Computed values

Calculations on the (100) surface of YRhNiB2C in I-4m2 (7.2 Å film) with HSE yield a computed E_gap of 0.00 eV.
With HSE, we obtain for the ClNaO2(010) surface in C2/c, monoclinic (12.9 Å film) a computed E_gap of 4.32 eV.
Measurements on bulk YVO3 (orthorhombic perovskite, G-type spin and C-type orbital order, Pnma) find a band gap of 1.5 eV (single crystal, 10 K, reflectivity with Kramers-Kronig analysis). With r²SCAN, we obtain for the (100) surface of YVO3 in Pnma (11.2 Å film) a computed E_gap of 0.34 eV.
As measured, bulk Cr2N (P-31m) has a band gap of 0 eV (metallic, no gap). With GGA-PBEsol, we obtain for the β-Cr2N(10-10) surface (16.3 Å film) a computed E_gap of 0.00 eV.